Computed values

We ran r2SCAN+D3(BJ) on the Mo-Au compound MoAu₅ in P2/m and found that its cell volume per atom is 17.3 Å³ per atom. We ran DFT-r2SCAN on indium copper gallium oxide (In₂CuGa₃O₆) in C2/m (+3% (001) biaxial strain) and found that its cell volume per atom is 12.7 Å³ per atom. We ran DFT-r2SCAN on strontium iridium germanide (Sr₂IrGe) in Amm2 and found that its unit-cell parameter a is 4.326 Å, its lattice parameter b is 4.794 Å, its cell length c is 10.85 Å, its crystal density is 6.497 g cm⁻³ and its average distance from each atom to its closest neighbor is 2.798 Å. We ran DFT-r2SCAN on ordered Hf₀.₇₅Zr₁.₂₅S in Cm and found that its electronic DOS in a window of about ±0.4 eV centered on the Fermi energy is 0.358 states/eV per atom, its max. Γ phonon freq. (computed cell) is 361.3 cm^-1 and its mixing energy relative to Zr₂S and Hf₂S in the P3̄m1 structure is 2.853 meV atom⁻¹. When the Y-Ru-Pt compound Y₂Ru₃Pt in R3̄m is calculated with DFT-r2SCAN, the min. optical phonon freq. at Γ (imag. as negative) is 87.85 cm^-1. When ordered Sn₀.₅Ge₂.₅C in R3m (+1.5% (0001) biaxial strain) is calculated with DFT-r2SCAN, the min. optical phonon freq. at Γ (imag. as negative) is 52.19 cm^-1. When barium strontium tantalum oxide (Ba₃SrTa₂O₉) in P3̄m1 (-1.2% (101̄0) biaxial strain) is calculated with TM, the strain energy is 2.875 meV atom⁻¹ and the mean in-plane stress (negative in compression) is -2.269 GPa. When yttrium aluminum gallium selenide (Y₆AlGaSe₄) in C2/m (+0.5% (001) biaxial strain) is calculated with DFT-HSE06, the calculated band gap is 0.00 eV. We ran r2SCAN+rVV10 on calcium lanthanum cadmium silicide (CaLaCd₂Si₂) in Imm2 and found that its E_form is -0.46 eV per atom. We ran DFT-HSE06 on tungsten titanium vanadium carbide (W₃TiV₂C₆) in P3m1 and found that its E_form is -0.22 eV per atom. When ordered ZnS₀.₅Te₀.₅ in P3m1 (-1.5% uniaxial deformation along [0001]) is calculated with DFT (LDA), the calculated minimum direct band gap is 0.166 eV. We ran DFT-HSE06 on Ag2HgGeSe3Te in Cm and found that its E_form is -0.27 eV per atom. We ran PBE0 on indium gallium phosphide (In₅Ga₂P₇) in R3m and found that its cell volume per atom is 24.1 Å³ per atom. When strontium zincate in R3̄m is calculated with SevenNet-0 (machine-learned potential), the E_form is -2.03 eV per atom. When the Ir-Cu-Al compound IrCu₂Al₄ in Cmmm is calculated with DFT-r2SCAN, the cell volume per atom is 14.3 Å³ per atom. We ran HSE03 on the Sr-Pd-Ag compound Sr₂Pd₂Ag in Immm (+2.25% shear, axes [010] and [100]) and found that its electronic DOS in a window of about ±0.2 eV centered on the Fermi energy is 0.287 states/eV per atom, its strain energy is 1.303 meV atom⁻¹ and its shearing stress (τ) is 0.743 GPa. We ran DFT-HSE06 on the Ti-Fe-Al compound Ti₃FeAl₄ in P4/mmm (constrained to the Mn₃FeAl₄ lattice) (remark: doubtful: it relaxed to a cell whose proportions differ from the given one's by over 8%; without LO-TO splitting) and found that its highest phonon wavenumber at q = 0 (without LO–TO splitting) is 435 cm^-1. We ran rigid-ion Morse (force field) on h-MgO in P63/mmc (+1.5% biaxial strain in the (11-20) plane) and found that its cell volume per atom is 11.4 Å³ per atom. As measured, unstrained MgO (Fm-3m) has a volume of 9.35 Å³/atom (300 K, diffraction). We ran rev-vdW-DF2 on sodium gallium bromide (Na₄GaBr₅) in I4/m and found that its reciprocal of the direction-averaged inverse hole effective mass is 0.640 m_e. When the Nb-Rh-Pt-Zn compound NbRhPtZn in I4̄m2 is calculated with DFT-HSE06, the cell volume per atom is 14.8 Å³ per atom. We ran MS0 on cesium bismuth fluoride (CsBi₂F₇) in Cmmm (under 2.5 GPa pressure) and found that its calculated minimum direct band gap is 3.884 eV. When CdZn3TeS3 in Amm2 is calculated with Stillinger-Weber (force field), the cell volume per atom is 23.1 Å³ per atom. When Y₂AsTe in R3̄m is calculated with DFT-PBEsol, the intrinsic resistivity at 300 K is 22.0 micro-ohm cm. When Sc₂Se₂Te in Immm (+1% (100) biaxial strain) is calculated with DFT-r2SCAN, the strain energy is 1.675 meV atom⁻¹ and the mean in-plane stress (negative in compression) is 1.054 GPa. When barium zirconium trisulfide in C2/m is calculated with DFT-HSE06, the cell volume per atom is 26.1 Å³ per atom. We ran DFT-r2SCAN on the Ru-Ni-Al compound RuNi₄Al₅ in P4/mmm and found that its crystal density is 6.459 g cm⁻³, its average distance from each atom to its closest neighbor is 2.500 Å, its unit-cell parameter a is 2.921 Å, its cell length c is 14.18 Å and its ⟨d_NN⟩ (Ni site, 14-fold coordination) is 2.666 Å. When Sr₂SCl₂ in R3̄m (constrained to the Sr₂SBr₂ lattice) is calculated with r2SCAN+D3(BJ), the min. optical phonon freq. at Γ (imag. as negative) is 65.48 cm^-1. When In4PBi2Sb in P-4m2 is calculated with PET-OMAD-S (machine-learned potential), the min. optical phonon freq. at Γ (imag. as negative) is 27.54 cm^-1. We ran DFT (LDA) on AlNiP in I4/mmm and found that its cell volume per atom is 12.8 Å³ per atom. We ran DFT-r2SCAN on the Mg-Pd-Au compound MgPd₃Au₂ in P3̄m1 and found that its calculated band gap is 0.00 eV. We ran DFT-r2SCAN on the Au-Cu compound AuCu₃ in P6₃/mmc and found that its ab-plane electron-phonon resistivity at 300 K is 4.260 micro-ohm cm, its phonon resistivity ρ_ph parallel to c at T = 300 K is 2.908 micro-ohm cm, its electron-phonon mass enhancement parameter λ is 0.199 and its mean free path l_e of conduction electrons at 300 K is 25.00 nm. Measurements on AuCu3 (Pm-3m) find a resistivity of 4.6 μΩ cm (ordered, slow cooled from 400 C, before irradiation). Measurements on AuCu3 (ordered L1_2, Pm-3m) find a resistivity of 2.9 μΩ cm (298 K, phonon part only, residual resistivity subtracted). Measurements on AuCu3 (ordered, Pm-3m) find an electron–phonon coupling constant of 0.13 (4.2 K, ordered (annealed) alloy, point-contact lambda derived from spectra, point-contact spectroscopy). When potassium indium oxide (KInO₂) in P6₃/mmc (+2% (112̄0) biaxial strain) is calculated with DFT-HSE06, the cell volume per atom is 14.9 Å³ per atom.